Calculated properties

kesterite Cu2MgS4Sn was studied in DFT-HSE06, where its calculated energy gap equals 1.44 eV. In the lab, Cu2MgS4Sn (I-4) shows a band gap of 1.55 eV (film, optical absorption).